Calculated properties

RuFeAl2 [#123]; SevenNet-0 (machine-learned potential) (remark: without LO-TO splitting); maximum zone-center phonon frequency (no LO-TO splitting) 328 cm^-1
cubic GeTe [Fm-3m]; MS2; mean atomic volume 25 A^3/atom [experimental value: volume = 27.27 Å³/atom (diffraction)]